Computed values

GGA-PBE run on AgBP2S6, nanosheet, -1.5% biaxial strain in its plane finished: wavenumber of the lowest-lying optical phonon at the Brillouin zone centre (negative if imaginary) = 43.31 cm^-1
GGA-PBEsol run on WMoN (tungsten molybdenum nitride) [I-4m2, no. 119] finished: theoretical electronic band gap = 0.0 eV
GGA-PBEsol run on WTaGeSi3 [Amm2, no. 38] finished: formation energy = -0.4 eV per atom
rev-vdW-DF2 run on ordered W0.5Mo0.5Se0.5TeS0.5 [P3m1, no. 156], +1.5% biaxial strain in the (0001) plane, other dimensions held finished: theoretical electronic band gap = 0.3 eV
GGA-PBEsol run on KLaTi2O6 (potassium lanthanum titanium oxide) [Amm2, no. 38], -1% uniaxial strain along [100] (remark: doubtful) finished: directionally averaged hole effective mass (harmonic mean) = 1.208 m0
LAK run on L12 Rh3V finished: N(E) within ~0.2 eV of E_F = 0.529 states/eV per atom, Fermi velocity averaged over the Fermi surface = 5.237 10⁵ m/s
SevenNet-l3i5 (machine-learned potential) run on Mg4YNbO8 (magnesium yttrium niobium oxide) [I-4, no. 82] finished: B_0 = 81 GPa
HSE03 run on ordered In0.8Ga0.2P0.2As0.8 [I-4m2, no. 119] finished: theoretical electronic band gap = 0.6 eV
GGA-PBEsol run on Pb2GaTaN4 [P4mm], at 3 GPa finished: volumetric change = -2.159 %
PBEsol+D3(BJ) run on argutite (germanium dioxide), at 9 GPa finished: mean atomic volume = 9 Å³/atom [experiment: GeO2 (P42/mnm) at ambient pressure: volume 9.21 Å³/atom (diffraction)]
PBE+D3(BJ) run on Janus SnSSe [P3m1, no. 156], -0.5% biaxial strain in the (0001) plane finished: unit-cell edge length a = 3.736 Å, c-axis length = 5.934 Å, density = 5.319 g/cm^3, ⟨d_NN⟩ = 2.638 Å, shortest Sn nearest-neighbour distance = 2.610 Å, maximum first-shell bond length around tin = 2.695 Å
PBE0@PBE run on TlLuAsCl, nanosheet finished: theoretical electronic band gap = 3.2 eV